Calculated properties

* monoclinic ordered In₀.₅Ga₀.₅P₀.₇₅Sb₀.₂₅ (Cm), (010)-plane biaxial strain: -1.5%: MACE-MPA-0 (machine-learned potential) volume per atom 25.5 Å3/atom
* tetragonal URhSi₅ (P4/mmm): HSE06 volume per atom 15.6 Å3/atom
* orthorhombic MoRu₅ (Cmmm), (001)-plane biaxial strain: +1%: PBEsol volume per atom 13.8 Å3/atom
* orthorhombic Cu₂O (Imma), (010)-plane biaxial strain: -0.5%: PET-MAD-S 1.6 (machine-learned potential) (remark: doubtful: it relaxed to a cell whose proportions differ from the given one's by over 8%) volume per atom 13.1 Å3/atom [experiment: unstrained Cu2O (Pn-3m): volume 12.96 Å³/atom (diffraction)]
* rhombohedral BaSr₂Sc₄O₉ (R-3m): r2SCAN volume per atom 14.1 Å3/atom
* tetragonal Rb₂GeBr₂I₂ (I4/mmm), (001)-plane biaxial strain: +2%: LAK volume per atom 41.5 Å3/atom
* monoclinic C₆H₃Cl₃ (C2/c), under 1 GPa pressure: HSE06+D3 volume per atom 13.8 Å3/atom
* Pt2Ag (I4/mmm): rMS-RPBEl volume per atom 15.6 Å3/atom
* orthorhombic ordered Cd₀.₂Hg₀.₈Se₀.₂Te₀.₈ (Imm2), (001)-plane biaxial strain: -2%: r2SCAN volume per atom 33.7 Å3/atom
* B2 NiMn (Pm-3m): r2SCAN volume per atom 12.5 Å3/atom [experiment: volume 13.23 Å³/atom (diffraction)]
* trigonal Sr₃MgFe₂O₉ (P-3m1), (0001)-plane biaxial strain: -1.5%: r2SCAN volume per atom 11.1 Å3/atom
* trigonal CoPt₂Ni₉ (P-3m1), (0001)-plane biaxial strain: +0.5%: r2SCAN volume per atom 11.6 Å3/atom
* tetragonal Ta₂Mn (I4/mmm): rMS-RPBEl volume per atom 15.4 Å3/atom
* Ag2CuAl9 (C2/m): PBEsol volume per atom 15.9 Å3/atom
* monoclinic SO₂ (Cc): r²SCAN+D3(BJ) volume per atom 17.9 Å3/atom [experiment: SO2 (Aea2): volume 18.45 Å³/atom (143 K, diffraction)]
* Mo4AlGeC2 (P-6m2), +2.4% biaxial strain in the (10-10) plane: vdW-DF3-opt2 volume per atom 13.6 Å3/atom
* triclinic HfTi₂Si₃ (P-1): PBEsol volume per atom 15.3 Å3/atom
* tetragonal CaAu₄In₂ (I4/mmm): PET-OMat-S (machine-learned potential) volume per atom 21.3 Å3/atom
* Hg3Zn5S6Te2 (P3m1), -0.5% uniaxial strain along [0001]: PBEsol volume per atom 23.5 Å3/atom
* rhombohedral Sc₄CoPd₂Zn (R-3m): PBEsol volume per atom 16.9 Å3/atom
* CsRbNa4As2 (Pmm2): WC volume per atom 32.3 Å3/atom
* rhombohedral Sr₂SnI₆ (R-3m): PET-OMAD-S+D3(BJ) (machine-learned potential) volume per atom 39.2 Å3/atom
* NbRu5NiAl5 (I-4m2): r2SCAN volume per atom 13.5 Å3/atom
* rhombohedral CdGeCl₆ (R-3): mBEEF volume per atom 24.5 Å3/atom